the study of a defect (r²SCAN+rVV10, against HSE06's band edges) gives arsenic substituting for selenium in MgAg2GeSe4 in No. 82 a defect formation energy at mid-gap under the most favorable growth conditions of 1.33 eV.
HSE06 predicts that Ba6SnNb4O18 in R-3m has a magnetic moment per atom of 0.00 μB/atom.
Experiment gives AgAlO2 (P63/mmc) a volume of 11.09 Å³/atom (diffraction). HSE06 predicts that delafossite AgAlO2 in R-3m has a V/N of 11.0 Å^3/atom.
r2SCAN gives Al2Zn3S6 in No. 146 an ionisation energy of a hydrogen-like donor of 59.0 meV, an effective Bohr radius of a hydrogenic donor of 15.4 Å and an ε_static (point-charge screening) of 8.0.
r2SCAN predicts that a neutral lanthanum vacancy in La2GeH2 in No. 139 (at the La-rich extreme) has an E_f of 3.18 eV.
r2SCAN predicts that Hf2SiC in P63/mmc has a crystal elongation from the Wulff construction of 1.3, an equilibrium morphology flatness of 1, a percentage area of the main crystallographic form in the equilibrium habit of 42 %, an average surface energy of the equilibrium crystal shape of 2.09 J/m2, an E_form (5 nm NP) of -0.588 eV/atom and a particle sphericity from the Wulff construction of 0.94.
r2SCAN predicts that TaHf5N6 in No. 12 has a D_calc of 14.03 g cm⁻³, an energy relative to competing phases of 88 meV/atom, a crystal binding energy relative to isolated atoms of 7.45 eV/atom and a DOS at EF of 0.31 per eV per atom.
r²SCAN+rVV10 gives CdCa2Se3 in No. 9 a bulk modulus K of 41 GPa.
r2SCAN gives the (100) surface of In7Ba6O16 in No. 220 (remark: on the BaO2 side of (100), C next to Ba and In, H to O) a r2SCAN dissociative adsorption energy of CH4 (adjacent fragments) of -0.39 eV.
r2SCAN gives a dilute Nb impurity in α-zirconium monosilicide in No. 62 an E_sol(Nb_Zr) of -1.10 eV, a Zr-site substitutional solution enthalpy of Nb at solute saturation of 0.39 eV, a Nb_Zr defect relaxation volume ΔV_rel of -5.2 Å^3 and a Nb–vacancy binding energy for Nb on the Zr site of 0.17 eV.
HSE06 gives TiSr3O5 in No. 140 a calculated band gap of 4.56 eV.
Experiment gives Bi2MoO6 (orthorhombic Aurivillius (gamma), Pca21) a band gap of 2.48 eV (powder, UV-vis diffuse reflectance). Experiment gives Bi2MoO6 (γ, koechlinite, Pca21) a density of 8.26 g/cm³ (pycnometry). HSE06 predicts that Bi2MoO6 in Aea2 has a calculated electronic band gap Eg with SOC included of 3.48 eV, a D_calc of 7.85 g cm⁻³ and an energy relative to competing phases of -4 meV/atom.
RPBE predicts that the (11-20) surface of Sn7In6 in No. 166 has an E_vac − EF of 3.94 eV.
r2SCAN gives Mg2Sn3O8 in P63mc an E_form of -2.15 eV/atom.
r²SCAN+rVV10 gives Na3Mg4Sn4 in Immm (face: (0 0 1)) (remark: with most of the surface rearranged) an average surface energy of the equilibrium crystal shape of 0.59 J/m2, a percentage area of the main crystallographic form in the equilibrium habit of 30 %, an equilibrium morphology flatness of 1.024, a crystal elongation from the Wulff construction of 1.01, a particle sphericity from the Wulff construction of 0.94 and an E_form (5 nm NP) of -0.100 eV/atom.
r2SCAN predicts that Pt2USi in No. 62 has an E_form of -0.93 eV/atom.